We ran r2SCAN+rVV10 on NaBa7N2 (P-6m2) and found that its maximum magnetic moment on an individual atom is 0.47 μB, its magnetization is 0.00 T, its magnitude of the spin polarisation P at the Fermi energy is 0.0 % and its FM stabilisation energy against the most favourable competing order is -152 meV per magnetic atom.
We ran r2SCAN on MgMnGa (P21/m) and found that its ρ is 4.80 g/cm³, its decomposition energy (negative if stable) is 17 meV atom⁻¹, its cohesive energy is 2.75 eV per atom and its DOS at E_F is 0.29 per eV per atom.
When PbZrF6 (P-6) is calculated with HSE06, the magnetization M is 0.00 μB per atom.
We ran r2SCANh on SrZn2As2 (P-3m1) and found that its magnetization M is 0.00 μB per atom.
In the lab, CuGaSe2 (I-42d) shows a formation enthalpy of -316.6 kJ/mol, or -0.8203 eV/atom. When chalcopyrite copper gallium selenide (I-42d) is calculated with PBEsol, the E_f is -0.46 eV per atom.
When Ba2CuSi2O7 (P-421m) is calculated with r2SCAN (remark: the magnetic order is undecided), the magnetization M is 0.00 μB per atom.
When AgTcF7 (C2/c) is calculated with r2SCAN+rVV10, the ρ is 3.97 g/cm³, the decomposition energy (negative if stable) is 23 meV atom⁻¹ and the cohesive energy is 3.75 eV per atom.
We ran r2SCAN+rVV10 on PbSnO2 (P4mm) and found that its magnetization M is 0.00 μB per atom.
We ran r2SCAN on RaBa2FeO5 (I4/mcm) and found that its magnetization M is 0.00 μB per atom.
We ran PBE on Zn(NH2)2 (I-42d) and found that its calculated smallest direct gap is 2.32 eV.
When Rb3Ag2AuP2 (C2/m) is calculated with r2SCAN, the ρ is 5.27 g/cm³ and the cohesive energy is 2.74 eV per atom.
We ran r2SCAN on La2Rh3Ge5 (Ibam) and found that its E_f is -0.89 eV per atom.
When strontium iodide (R-3) is calculated with HSE06, the calculated band-gap energy is 5.00 eV.
In the lab, Al2Se3 (Cc) shows a volume of 24.63 Å³/atom (diffraction). When Al2Se3 (Pca21) is calculated with HSEsol, the cell volume per atom is 26.5 Å³/atom.
When YCoH3 (Cmcm) is calculated with r2SCAN, the E_f is -0.55 eV per atom.
We ran r2SCAN on K2InH2(BH4) (P21/m) and found that its calculated band-gap energy is 1.28 eV.